Zn2LiGaSe4 (space group Amm2) by PBEsol -> V/N 22.7 A^3/atom
Ir-Sn compound IrSn2 (space group Fm-3m, No. 225), -0.75% biaxial strain in the (110) plane by PBEsol -> V/N 21.1 A^3/atom; vs experimental value: unstrained IrSn2 (Fm-3m): volume = 21.22 Å³/atom (diffraction)
NpP (space group Pm-3m) by PBEsol -> V/N 18.2 A^3/atom
SrRuO3 (strontium ruthenium oxide) (space group P6_3/mmc, No. 194) by PBEsol -> V/N 12.2 A^3/atom; vs experimental value: SrRuO3 (Pnma): volume = 12.08 Å³/atom (diffraction)
C30H18 (space group C2/c, No. 15) by HSE06+D3 -> V/N 10.3 A^3/atom; vs experimental value: volume = 10.65 Å³/atom (296 K, diffraction)
SbGaSeTe2 (space group R3m, No. 160) by r²SCAN+D3(BJ) -> V/N 28.1 A^3/atom
Zr2Ta2C3 (zirconium tantalum carbide) (space group C2/m, No. 12) by r²SCAN -> V/N 13.7 A^3/atom
ordered AlTe0.5Se0.5 (space group P3m1, No. 156) by PBEsol+D3 -> V/N 26.9 A^3/atom
Sr-Mn-Bi compound SrMnBi2 (space group I-4m2, No. 119) by PBEsol -> V/N 28.3 A^3/atom; vs experimental value: SrMnBi2 (I4/mmm): volume = 30.32 Å³/atom (diffraction)
Ti5B6 (titanium boride) (space group Cmmm, No. 65) by PBEsol -> V/N 9.8 A^3/atom
Cu9Zn2Ge (space group P4/mmm) by MACE-MPA-0 (machine-learned potential) -> V/N 12.6 A^3/atom
Na2LiWO3Br3 (space group R3, No. 146) by PET-OMAD-S (machine-learned potential) -> V/N 19.1 A^3/atom
ordered ZnGa0.5Al0.5 (space group C2/m, No. 12) by r²SCAN -> V/N 15.5 A^3/atom
Zn4SiGe3O12 (space group Cm, No. 8), +1% biaxial strain in the (010) plane by PET-OMAD-S (machine-learned potential) -> V/N 13.4 A^3/atom
gadolinium iron garnet (Gd3Fe5O12) by PBEsol (remark: doubtful: the run may have ended in a false, metastable or unconverged electronic or spin state) -> V/N 11.4 A^3/atom; vs experimental value: volume = 12.12 Å³/atom (diffraction)
SnCdSSe (space group Pmmn) by PBEsol -> V/N 23.0 A^3/atom
SnNi2SeS2 (space group C2/m) by PBEsol -> V/N 17.0 A^3/atom
La3LuSc2O9 (lanthanum lutetium scandium oxide) (space group P3m1, No. 156) by r²SCAN -> V/N 14.0 A^3/atom
Ti-Pt-Al compound TiPtAl2 (space group P4/mmm, No. 123) by PBEsol -> V/N 15.0 A^3/atom
CuSi2 (copper silicide) (space group Fm-3m, No. 225) by LDA -> V/N 14.4 A^3/atom
ordered In0.6Al0.4P (space group R-3m, No. 166) by MS1 -> V/N 18.9 A^3/atom
Os-Ru-Rh compound OsRuRh8 (space group P2/m, No. 10), -1% biaxial strain in the (100) plane by PET-OMAD-S (machine-learned potential) -> V/N 13.3 A^3/atom
CuNbSe3 (space group C2/m) by PBEsol -> V/N 22.2 A^3/atom
Hg5Se4Te (space group P3m1), -1% uniaxial strain along [0001] by r²SCAN -> V/N 30.8 A^3/atom